La₂Zr₂O₇ pyrochlore
functional: B3LYP
rigidity modulus μ of the isotropic aggregate: 88.7 GPa
isotropic Young's modulus: 225 GPa
isotropic Poisson's ratio: 0.270
elastic constant C11: 277 GPa
elastic constant C12: 106 GPa
elastic constant C13: 106 GPa
experiment: shear modulus 94.2 GPa (pyrochlore, ceramic, 298 K, fully dense value, ultrasonic pulse-echo), Young's modulus 204.6 GPa (polycrystal, 98.75% dense, ultrasonic reflection), Poisson's ratio 0.268 (pyrochlore, 298 K, ultrasonic pulse-echo)

CdI2-type CoBr₂
functional: BEEF-vdW
rigidity modulus μ of the isotropic aggregate: 7.98 GPa
isotropic Young's modulus: 20.7 GPa
isotropic Poisson's ratio: 0.296
elastic constant C11: 52.3 GPa
elastic constant C12: 20.5 GPa
elastic constant C13: 5.4 GPa

InAs
functional: vdW-DF2
rigidity modulus μ of the isotropic aggregate: 20.9 GPa
isotropic Young's modulus: 52.7 GPa
isotropic Poisson's ratio: 0.262
elastic constant C11: 55.3 GPa
elastic constant C12: 27.8 GPa
elastic constant C13: 27.8 GPa
experiment: shear modulus 28 GPa, Young's modulus 76 GPa (polycrystal), Poisson's ratio 0.28 (polycrystal), C11 83.29 GPa (zincblende, 298 K, n-type, ultrasound), C12 45.4 GPa (cubic, single crystal, 298 K)

TlCl (Pm-3m)
functional: r2SCAN
rigidity modulus μ of the isotropic aggregate: 11.2 GPa
isotropic Young's modulus: 29.7 GPa
isotropic Poisson's ratio: 0.324
elastic constant C11: 47.2 GPa
elastic constant C12: 18.6 GPa
elastic constant C13: 18.6 GPa
experiment: shear modulus 9.43 GPa (CsCl type, 298 K, Hill average from single-crystal constants, ultrasonic pulse), Young's modulus 25 GPa, Poisson's ratio 0.33 (CsCl type, 300 K, Hill average from single-crystal constants, ultrasonic pulse), C11 40.3 GPa (single crystal), C12 15.5 GPa (single crystal)

antifluorite Mg₂Si
functional: revTPSS
rigidity modulus μ of the isotropic aggregate: 46.7 GPa
isotropic Young's modulus: 110 GPa
isotropic Poisson's ratio: 0.175
elastic constant C11: 119 GPa
elastic constant C12: 24.9 GPa
elastic constant C13: 24.9 GPa
experiment: shear modulus 47.6 GPa (single crystal, isotropic average of measured single-crystal elastic constants), Young's modulus 120 GPa (antifluorite), Poisson's ratio 0.18, C11 121 GPa (300 K), C12 22 GPa (300 K)

LaRu4Sb12 (Im-3)
functional: rev-vdW-DF2
rigidity modulus μ of the isotropic aggregate: 50.6 GPa
isotropic Young's modulus: 130 GPa
isotropic Poisson's ratio: 0.279
elastic constant C11: 196 GPa
elastic constant C12: 48.9 GPa
elastic constant C13: 48.9 GPa
experiment: C11 167.6 GPa (single crystal, 77 K, ultrasound)

rock-salt ZrC (Fm-3m)
functional: HSEsol
rigidity modulus μ of the isotropic aggregate: 187 GPa
isotropic Young's modulus: 449 GPa
isotropic Poisson's ratio: 0.197
elastic constant C11: 521 GPa
elastic constant C12: 110 GPa
elastic constant C13: 110 GPa
experiment: shear modulus 172 GPa (single crystal, 298 K, carbon-deficient, C/Zr 0.94-0.89), Young's modulus 400 GPa (298 K), Poisson's ratio 0.19 (cubic), C11 470 GPa (rock salt (B1)), C12 98.7 GPa (single crystal, 298 K, carbon-deficient, ZrC0.89 to ZrC0.94)

rock-salt SrO (Fm-3m)
functional: r2SCAN+rVV10
rigidity modulus μ of the isotropic aggregate: 61.4 GPa
isotropic Young's modulus: 152 GPa
isotropic Poisson's ratio: 0.238
elastic constant C11: 194 GPa
elastic constant C12: 48.6 GPa
elastic constant C13: 48.6 GPa
experiment: shear modulus 59 GPa (rocksalt), Young's modulus 143 GPa (cubic, polycrystal, 293 K, isotropic average from single-crystal data), Poisson's ratio 0.21 (cubic, polycrystal, 293 K), C11 173 GPa (NaCl type, single crystal, 298 K, adiabatic), C12 46 GPa (298 K)

eulytine-type Bi₄Ge₃O₁₂
functional: PBE0
rigidity modulus μ of the isotropic aggregate: 44.0 GPa
isotropic Young's modulus: 102 GPa
isotropic Poisson's ratio: 0.157
elastic constant C11: 109 GPa
elastic constant C12: 19.6 GPa
elastic constant C13: 19.6 GPa
experiment: C11 115.8 GPa (single crystal, 298 K), C12 27 GPa (single crystal, 298 K)

gillespite (BaFeSi₄O₁₀)
functional: BEEF-vdW
rigidity modulus μ of the isotropic aggregate: 27.8 GPa
isotropic Young's modulus: 74.7 GPa
isotropic Poisson's ratio: 0.345
elastic constant C11: 158 GPa
elastic constant C12: 78.8 GPa
elastic constant C13: 50.4 GPa

half-Heusler NbFeSb
functional: r2SCAN+rVV10
rigidity modulus μ of the isotropic aggregate: 91.2 GPa
isotropic Young's modulus: 235 GPa
isotropic Poisson's ratio: 0.287
elastic constant C11: 351 GPa
elastic constant C12: 100 GPa
elastic constant C13: 100 GPa

TiBe12 (I4/mmm)
functional: BEEF-vdW
rigidity modulus μ of the isotropic aggregate: 137 GPa
isotropic Young's modulus: 304 GPa
isotropic Poisson's ratio: 0.107
elastic constant C11: 361 GPa
elastic constant C12: 0.4 GPa
elastic constant C13: 35.6 GPa
experiment: shear modulus 128 GPa (D2b), Young's modulus 282 GPa (D2b), Poisson's ratio 0.099 (D2b)

CeAl₂ (Fd3̄m)
functional: AM05
rigidity modulus μ of the isotropic aggregate: 52.9 GPa
isotropic Young's modulus: 130 GPa
isotropic Poisson's ratio: 0.223
elastic constant C11: 173 GPa
elastic constant C12: 30.5 GPa
elastic constant C13: 30.5 GPa
experiment: Poisson's ratio 0.168

InNbO4 (P2/c)
functional: B3LYP
rigidity modulus μ of the isotropic aggregate: 66.6 GPa
isotropic Young's modulus: 177 GPa
isotropic Poisson's ratio: 0.332
elastic constant C11: 260 GPa
elastic constant C12: 139 GPa
elastic constant C13: 146 GPa

CaB3O3(OH)5·4H2O (P21/c)
functional: vdW-DF2
rigidity modulus μ of the isotropic aggregate: 12.4 GPa
isotropic Young's modulus: 32.4 GPa
isotropic Poisson's ratio: 0.308
elastic constant C11: 52.0 GPa
elastic constant C12: 15.4 GPa
elastic constant C13: 19.5 GPa

rock-salt YbTe
functional: optB86b-vdW
rigidity modulus μ of the isotropic aggregate: 30.2 GPa
isotropic Young's modulus: 73.7 GPa
isotropic Poisson's ratio: 0.219
elastic constant C11: 118 GPa
elastic constant C12: 6.6 GPa
elastic constant C13: 6.6 GPa

jamesonite Pb₄FeSb₆S₁₄
functional: HSE06+D3
remark: D3 may have made this false; near a switch in D3
rigidity modulus μ of the isotropic aggregate: 23.2 GPa
isotropic Young's modulus: 59.4 GPa
isotropic Poisson's ratio: 0.279
elastic constant C11: 74.3 GPa
elastic constant C12: 24.6 GPa
elastic constant C13: 38.5 GPa

GaSb
functional: BLYP
rigidity modulus μ of the isotropic aggregate: 26.5 GPa
isotropic Young's modulus: 63.7 GPa
isotropic Poisson's ratio: 0.201
elastic constant C11: 61.1 GPa
elastic constant C12: 22.7 GPa
elastic constant C13: 22.7 GPa
experiment: shear modulus 34.2 GPa (isotropic average of measured elastic constants), Young's modulus 76 GPa (sphalerite), Poisson's ratio 0.248 (isotropic average of measured elastic constants), C11 88.4 GPa (at 298 K, from ultrasonic wave velocities), C12 40.23 GPa (cubic)

half-Heusler TiCoSb (F4̄3m)
functional: HSE06+D3
rigidity modulus μ of the isotropic aggregate: 98.3 GPa
isotropic Young's modulus: 250 GPa
isotropic Poisson's ratio: 0.272
elastic constant C11: 341 GPa
elastic constant C12: 104 GPa
elastic constant C13: 104 GPa
experiment: Young's modulus 196 GPa (sound velocities)

Re₂C (P6₃/mmc)
functional: r2SCAN+D4
rigidity modulus μ of the isotropic aggregate: 286 GPa
isotropic Young's modulus: 703 GPa
isotropic Poisson's ratio: 0.228
elastic constant C11: 779 GPa
elastic constant C12: 239 GPa
elastic constant C13: 215 GPa

monoclinic ZrO₂ (P2₁/c)
functional: revTPSS
rigidity modulus μ of the isotropic aggregate: 90.2 GPa
isotropic Young's modulus: 228 GPa
isotropic Poisson's ratio: 0.264
elastic constant C11: 281 GPa
elastic constant C12: 158 GPa
elastic constant C13: 74.0 GPa
experiment: shear modulus 96.5 GPa (monoclinic), Young's modulus 250 GPa (monoclinic), Poisson's ratio 0.3 (monoclinic, ceramic)

eta-TiNi₃
functional: PBE
rigidity modulus μ of the isotropic aggregate: 98.6 GPa
isotropic Young's modulus: 253 GPa
isotropic Poisson's ratio: 0.282
elastic constant C11: 336 GPa
elastic constant C12: 132 GPa
elastic constant C13: 110 GPa

hcp Cd (P63/mmc)
functional: revTPSS
rigidity modulus μ of the isotropic aggregate: 28.8 GPa
isotropic Young's modulus: 74.8 GPa
isotropic Poisson's ratio: 0.296
elastic constant C11: 135 GPa
elastic constant C12: 48.7 GPa
elastic constant C13: 41.8 GPa
experiment: shear modulus 24.5 GPa (hcp (Mg type)), Young's modulus 51 GPa (hcp, polycrystal), Poisson's ratio 0.3 (hexagonal, polycrystal), C11 121 GPa (hcp, single crystal), C12 39.5 GPa (hexagonal, single crystal, 300 K), C13 39.9 GPa (hcp, single crystal, 300 K, adiabatic)

β-LiGaO₂
functional: revPBE+D3
rigidity modulus μ of the isotropic aggregate: 46.2 GPa
isotropic Young's modulus: 119 GPa
isotropic Poisson's ratio: 0.284
elastic constant C11: 169 GPa
elastic constant C12: 72.2 GPa
elastic constant C13: 54.2 GPa